Computed values

HSE06+D3 run on orthorhombic CaZrO3 (space group Pnma) finished: lattice constant a = 5.715 Å, unit-cell edge length b = 7.931 Å, c = 5.523 Å [experimental value: a = 5.761, b = 8.021, c = 5.594 Å (on the paper's own axes)]
QSGW run on vacancy-ordered double perovskite Cs2SnBr6, structure relaxed with r2SCAN+rVV10 finished: theoretical smallest valence-to-conduction band separation at the same k-point = 4.37 eV